{"formula": "monoclinic C₇H₆N₂", "sg": "P2₁, #4", "case": "at 2 GPa", "xc": "PET-OMAD-S+D3(BJ) (machine-learned potential)", "volume [Å³ per atom]": 8, "experimental value": "C7H6N2 (P21) at ambient pressure: volume 9.55 Å³/atom (110 K, diffraction)"}
{"formula": "cubic ThRhAs", "sg": "P4̄3m, #215", "xc": "r2SCAN", "density of states within about 0.4 eV of the Fermi level [states/eV per atom]": 0.838, "energy relative to the F-43m order [meV/atom]": 651.0}
{"formula": "monoclinic C₁₀H₈N₂", "sg": "P2₁/c, #14", "xc": "DD-r²SCANH", "theoretical band gap [eV]": 5.6}
{"formula": "C5H5BO4", "sg": "P21/c", "case": "-1.2% biaxial strain in the (001) plane", "xc": "r²SCAN+D3(BJ)", "mean electron effective mass [electron masses]": 5.02}
{"formula": "monoclinic Sr₆TeS₄Se", "sg": "C2/m, #12", "case": "at 1.5 GPa", "xc": "vdW-DF-C09", "theoretical band gap [eV]": 2.1}
{"formula": "monoclinic Mo₂ReSSe₅", "sg": "Cm, #8", "case": "at 2 GPa", "xc": "r²SCAN+D3(BJ)", "theoretical band gap [eV]": 0.0}
{"formula": "trigonal Co₃AgAl₄", "sg": "P3m1, #156", "xc": "r2SCAN", "density of states within about 0.2 eV of the Fermi level [states/eV per atom]": 0.475, "spin polarisation near the Fermi level [%]": -36.10, "largest spin moment on one atom [μB]": 1.837}
{"formula": "triclinic C₆H₈I₄Hg₂N₂", "sg": "P1̄, #2", "xc": "HSE06+D3(BJ)", "remark": "without LO-TO splitting", "highest zone-center phonon frequency [cm⁻¹]": 3186}
{"formula": "orthorhombic Ir₃Co₅", "sg": "Pmm2, #25", "xc": "PBEsol", "lattice constant a [Å]": 2.613, "lattice constant b [Å]": 8.203, "lattice constant c [Å]": 4.398, "density [g/cm³]": 15.35, "mean distance to the nearest neighbour [Å]": 2.487}
{"formula": "cubic Ba₃TiO₅", "sg": "P4̄3m, #215", "xc": "MACE-MPA-0 (machine-learned potential)", "volume [Å³ per atom]": 20}
{"formula": "FeCoSi", "sg": "P63/mmc", "xc": "r2SCAN", "remark": "doubtful", "elastic constant C44 [GPa]": 29.08, "Poisson's ratio (Hill average)": 0.360, "longitudinal speed of sound in a polycrystal [km/s]": 6.365, "transverse speed of sound in a polycrystal [km/s]": 2.976, "elastic Debye temperature [K]": 447.1}
{"formula": "triclinic C₁₂H₁₀P₂Te₂", "sg": "P1, #1", "xc": "SOGGA11-X", "theoretical band gap [eV]": 3.0}